DFT results

CsAlTh2Ti2O10 [P21/c, no. 14] was studied in r2SCAN meta-GGA, where its formation energy equals -3.48 eV/atom. NaHoSe2 [R-3m, no. 166] was studied in r2SCAN+rVV10 (remark: 4f moments left out), where its net magnetic moment equals 0.00 μB/atom. Ca4Al6O13 [I-43m] was studied in HSE06 hybrid DFT, where its volume equals 14.8 Å³/atom. As measured, it has a volume of 15.12 Å³/atom (diffraction). The (001) surface of LaNi3Ge3 [C2/m] (no spin) was studied in r2SCAN meta-GGA, where its surface energy equals 1.02 J/m2. WIr4Bi [I4/mmm, no. 139] was studied in r2SCAN meta-GGA, where its bulk modulus equals 105 GPa. The (0001) surface plane of In3Ga4O9(AsO4) [R-3, no. 148] was studied in r2SCAN+rVV10, where its semilocal ionisation energy equals 9.55 eV and its semilocal electron affinity equals 8.05 eV. CrZr31O15N33 [P1, no. 1] was studied in r2SCAN meta-GGA, where its formation energy equals -2.29 eV/atom. The (110) surface of Ba2RhHO2 [Immm] was studied in r2SCAN meta-GGA, where its ionization energy equals 2.87 eV. Ti2FeH2 [I4/mmm, no. 139] was studied in r2SCAN meta-GGA, where its formation energy equals -0.37 eV/atom. a Fe3Ga2(103) slab [I4/mmm, no. 139] was studied in r2SCAN meta-GGA, where its surface energy equals 1.59 J/m2. Within HSE06 hybrid DFT, Zn3MoO6 [P-421m, no. 113] is found to have a calculated band gap of 3.24 eV. Fe2Ni3Al [C2/m, no. 12] was studied in r2SCAN meta-GGA, where its volume equals 11.4 Å³/atom. Within HSEsol, Mg8Cd8Zn15PtTe32 [P-4, no. 81] is found to have a calculated band gap of 0.82 eV. Within r2SCAN meta-GGA, NbOsSi [Pnma, no. 62] is found to have a bulk modulus of 263 GPa. Sn3O4 [P21/c, no. 14] was studied in HSE06 hybrid DFT, where its calculated least direct gap equals 2.82 eV and its density equals 5.91 g/cm³. In2Nb5N6 [P-6m2, no. 187] was studied in r2SCAN meta-GGA, where its net magnetic moment equals 0.00 μB/atom. Within r2SCAN meta-GGA, a Na3Ta7N12(001) slab [C2/m, no. 12] is found to have a work function of 2.70 eV. PuB6O12 [R-3, no. 148] was studied in r2SCAN+rVV10 (remark: the magnetic order is undecided), where its largest atomic moment equals 2.12 μB, its magnetisation equals 0.11 T and its lead of parallel spins over the best other order equals 0.0 meV per magnetic atom. Within r2SCAN+D4, Li2HfN2 [P-3m1, no. 164] is found to have a bulk modulus of 149 GPa. Within GGA-PBEsol, Ti2W2C3 [Cmmm, no. 65] is found to have a shear modulus of 178 GPa and a Young's modulus of 442 GPa. The (010) surface of Cs2LiAlAsP [Pbam] was studied in r2SCAN+rVV10, where its surface energy equals 0.16 J/m2. Within HSE06 hybrid DFT, ordered Sn0.125Si0.875 [P63mc, no. 186] is found to have a calculated band gap of 0.54 eV. Within GGA-PBEsol, La3Al [I4/mmm] is found to have a net magnetic moment of 0.00 μB/atom. KTlIn2Ta3WO12 [P-1, no. 2] was studied in r2SCAN meta-GGA, where its net magnetic moment equals 0.00 μB/atom. Within GGA-PBEsol, the (110) surface of NbZnAlGe [I-4m2] is found to have a work function of 4.20 eV. Within r2SCAN meta-GGA, Zr3C2Sb2 [P-3m1, no. 164] is found to have a net magnetic moment of 0.00 μB/atom. Within HSE06 hybrid DFT, Cu2BeHfTe4 [I-4, no. 82] (nonmagnetic calculation) is found to have a formation energy of -0.44 eV/atom. Mn12Ge11SiO36 [P1] was studied in HSE06 hybrid DFT, where its formation energy equals -1.90 eV/atom. BaPt4P6 [R-3, no. 148] was studied in r2SCAN meta-GGA, where its bulk modulus equals 150 GPa. a LaCo3Pt2(11-20) slab [P6/mmm, no. 191] was studied in r2SCAN meta-GGA, where its surface energy equals 1.47 J/m2. ScPdAs [F-43m] was studied in r2SCAN meta-GGA, where its formation energy equals -1.15 eV/atom. CaHfN2 [R-3m, no. 166] was studied in HSE06 hybrid DFT, where its formation energy equals -1.64 eV/atom.